vdW-DF2 run on B2 LiBr finished: E_form = -1.66 eV/atom; vs measured: LiBr (Fm-3m): formation enthalpy -350.9 kJ/mol (298 K)
r2SCAN meta-GGA run on Na2Mn5Si4O14 (space group P1) finished: net magnetic moment μ = 0.20 μB/atom
PET-OMAD-S (machine-learned potential) run on L12 Ag₃In finished: lowest zone-centre optic mode frequency (negative when imaginary) = 89.87 cm^-1
PET-OMat-S (machine-learned potential) run on CeMg (space group Pm3̄m), +0.8% uniaxial strain along [001] finished: E_strained − E_unstrained = 0.063 meV/atom, tension-positive uniaxial stress = 0.099 GPa
TPSS run on CuPt-ordered GaAlAs₂ finished: computed bandgap energy = 0.98 eV
HSEsol run on Li₂MnO₂ (space group Immm) (remark: not the ground state; doubtful: the run may have ended in a false, metastable or unconverged electronic or spin state) finished: max. atomic spin moment m_s = 2.609 Bohr magnetons
DFT (PBEsol) run on Ru2NiCu (space group Cm) finished: mean atomic volume = 12.3 Å^3/atom
rSCAN run on wurtzite MgTe (space group P6₃mc), -3.6% biaxial strain in the (0001) plane, other dimensions held finished: computed minimum vertical band gap = 3.388 eV; vs measured: unstrained MgTe (β, wurtzite, P63mc): band gap 3.49 eV (direct)
MACE-MPA-0 (machine-learned potential) run on CdZn₅O₆ (space group P3m1), on the lattice of MgZn5O6 finished: bulk modulus K = 157 GPa
DFT (PBE) run on LaNdH₆ (space group R3̄m), -2% uniaxial strain along [11-20] finished: max. atomic spin moment m_s = 2.929 Bohr magnetons, E_strained − E_unstrained = 1.481 meV/atom, tension-positive uniaxial stress = -2.173 GPa
MACE-MPA-0 (machine-learned potential) run on SnSe (space group P6₃/mmc) finished: mean atomic volume = 28.0 Å^3/atom; vs measured: SnSe (Fm-3m): volume 27.27 Å³/atom (diffraction)
DFT (PBE) run on GeSiO₄ (space group C222₁), +1% uniaxial strain along [001] finished: conduction-band effective mass = 0.53 m_0